DFT results

formula, symmetry, system, functional, result, observed
hexagonal LaBr3, P63/m, on the r2SCAN+rVV10 structure, r2SCAN0, calculated band gap 5.66 eV, band gap 5.9 eV
modified-fluorite RuO2, -, -, revPBE, elastic constant C33 442 GPa; elastic constant C44 153 GPa; elastic constant C66 153 GPa, C44 144 GPa (Brillouin scattering)